DFT results

Ba2ZrTiO6 (Amm2) | rigid-ion Morse (force field) (remark: doubtful) | volume: 13.9 Å³ per atom
B2 CaPd | MACE-MPA-0 (machine-learned potential) | volume: 21.9 Å³ per atom
rock salt BaSe (Fm-3m, no. 225) | rSCAN | volume: 36.6 Å³ per atom; vs observed: volume 35.94 Å³/atom (diffraction)
Ge4S2SeTe (Pm, no. 6) | LDA | volume: 21.7 Å³ per atom
La3Ni5Ge (Imma, no. 74) | PBE | volume: 18.5 Å³ per atom
W2GeSi3 (I4_1md, no. 109) | MACE-MPA-0 (machine-learned potential) | volume: 13.9 Å³ per atom
Sr3InNiO6 (R-3c) | PBE+U | volume: 14.1 Å³ per atom
LuBi2O4Cl (P4/mmm), -1% biaxial strain in the (001) plane | PBE | volume: 16.6 Å³ per atom; vs observed: unstrained LuBi2O4Cl (P4/mmm): volume 16.18 Å³/atom (diffraction)
Ti4GaAl3 (Cmmm, no. 65) | r2SCAN | volume: 15.9 Å³ per atom
Hg3S2Te (C2, no. 5), P1 order with 27% unlike pairs | MACE-MPA-0+D3(BJ) (machine-learned potential) | volume: 26.2 Å³ per atom
PtNi4Si5 (P4/mmm, no. 123) | PBE | volume: 12.1 Å³ per atom
Ag2Al2SeS3 (C2, no. 5), +1.5% biaxial strain in the (001) plane | PBEsol | volume: 21.7 Å³ per atom
W2S3Se (P3m1, no. 156), -0.5% biaxial strain in the (0001) plane | PBE+D3(BJ) | volume: 17.8 Å³ per atom
AlBN2 (R3m), -2% biaxial strain in the (0001) plane | PET-OMat-S (machine-learned potential) | volume: 8.1 Å³ per atom
Co3Au3Sn2 (Amm2, no. 38), -3% uniaxial strain along [100] | PBEsol | volume: 16.3 Å³ per atom
YGa3O6 (R3, no. 146) | r²SCAN+D3(BJ)-ATM | volume: 10.6 Å³ per atom